Simulation summary

* YOBr in Pmmn: r2SCAN cell volume per atom 24.7 A^3/atom
* Ba2SbCl in Fm-3m: r2SCAN+rVV10 cell volume per atom 34.5 A^3/atom
* Mn₃B in I4/mcm: r2SCAN cell volume per atom 10.8 A^3/atom
* K₃Nb₃Si₂O₁₃ in P6̄2m: r2SCAN+rVV10 cell volume per atom 13.2 A^3/atom; vs experiment: volume = 13.53 Å³/atom (diffraction)